K8ThMo6O24 (P-1): calculated and measured properties

### Volume
| source | value | notes |
|---|---|---|
| lab | 16.64 Å³/atom | 293 K, diffraction |
| r2SCAN meta-GGA | 16.7 Å³/atom | calculated |